We ran rev-vdW-DF2 on SnGeSb4Te8 [P2/m] and found that its mean interlayer distance is 13.73 Å.
When Fe₄Ni(110) surface [I4/m] (4.5 Å slab) is calculated with PBE, the γ_surf is 2.62 J/m2.
We ran r2SCAN on sodium replacing tantalum (Na_Ta) in TaNbVN₃ [P3m1] (site fraction 1/4) and found that its substitution energy is 4.16 eV.
When 2H-ZnSe is calculated with HSE06@PBE, the calculated smallest direct gap is 2.408 eV. Experimentally, it has a band gap of 2.83 eV (wurtzite, 300 K, direct).
When wurtzite ZnTe is calculated with Stillinger-Weber (force field), the atomic volume is 28.4 Å³/atom. When it is measured, the volume is 27.59 Å³/atom (diffraction).
When a two-dimensional crystal of Ta₂MoO₈ is calculated with r2SCAN (remark: doubtful), the direction-averaged hole mass m_h (harmonic mean) is 5.063 m_0.
We ran r2SCAN on gallium replacing lead (GaPb) (site 3 of 5) in ordered PbZr₀.₆Ti₀.₄O₃ [Cm] (site fraction 1/5) and found that its net spin magnetisation per cell is 1 μ_B and its maximum spin magnetic moment on a single atom is 0.152 μ_B.
We ran PBEsol on indium replacing zinc (InZn) (site 2 of 2) in MgCd₃Zn₂S₆ [P3m1] (site fraction 1/6) (remark: doubtful: the moment doesn't fit the electron count, so bands are partly filled on this k-mesh) and found that its net spin magnetisation per cell is 0.775 μ_B and its maximum spin magnetic moment on a single atom is 0.136 μ_B.
When N substituting for O (1-fold site) in tetragonal PbTiO3 [P4mm] (under +0.5% of biaxial strain in the (001) plane, 16.7% N) is calculated with PBEsol (remark: doubtful: the moment doesn't fit the electron count, so bands are partly filled on this k-mesh), the net spin magnetisation per cell is 0.680 μ_B and the maximum spin magnetic moment on a single atom is 0.179 μ_B.
When ordered Si₀.₂₅Ge₀.₇₅ [P3m1] is calculated with PBEsol, the atomic volume is 22.5 Å³/atom.
When a (111)-oriented film of SrBi₃ (roughly 12 Å in thickness, outermost Bi sites occupied by Sn) is calculated with PBE+D3(BJ), the calculated electronic band gap is 0.00 eV.
When ordered AuAl₀.₅Ga₁.₅ [Pn3̄m] is calculated with r2SCAN, the ΔE_f is -0.29 eV/atom.
When a two-dimensional crystal of SiS₂ [P2₁/c] (N = 2 layers) is calculated with LDA, the ionization potential (IP) is 6.62 eV.
We ran revPBE on BaZn₂P₂(101) surface [I4/mmm] (11.4 Å slab) and found that its ionization potential (IP) is 4.45 eV. Measurements on BaZn2P2 (I4/mmm) find an ionisation energy of 4.9 eV (powder, photoelectron yield spectroscopy).
When a neutral boron interstitial defect (Bᵢ) in L12 Fe₃Ni (32 atoms/cell) is calculated with PBEsol, the average DOS within approximately ±0.4 eV of the Fermi level is 1.363 states/eV per atom, the spin polarisation near the Fermi level is 12.32 % and the maximum spin magnetic moment on a single atom is 1.823 μ_B.
When a (001)-oriented film of SrO (roughly 13 Å in thickness, outermost Sr sites occupied by Co) is calculated with PBEsol, the total magnetic moment per atom is 0.60 μ_B/atom.